DFT results

Ta2Co3Ni (R-3m)
functional: SevenNet-l3i5 (machine-learned potential)
compression modulus: 251 GPa

rhombohedral Sc₂SbTe (R3̄m)
functional: PET-OMat-S (machine-learned potential)
compression modulus: 62 GPa

tetragonal GaAl₂Zr (I4/mmm)
functional: PET-OMAD-S (machine-learned potential)
compression modulus: 100 GPa

α-MgSO₄, under an applied pressure of 2.5 GPa
functional: r2SCAN meta-GGA
compression modulus: 92 GPa
measured: MgSO4 (Cmcm): bulk modulus = 64.11 GPa (neutron powder diffraction to 6.4 GPa at room temperature)

tetragonal Cu₂Ni₃W (P4/mmm)
functional: PET-OMat-S (machine-learned potential)
compression modulus: 189 GPa

tetragonal FeRhSrB₂ (I4̄m2)
functional: DFT (PBEsol)
compression modulus: 90 GPa

MgCd5ZnTe7 (R3m)
functional: MACE-MPA-0 (machine-learned potential)
compression modulus: 34 GPa

orthorhombic AuPtRuV (Pmmm)
functional: MACE-MPA-0 (machine-learned potential)
compression modulus: 234 GPa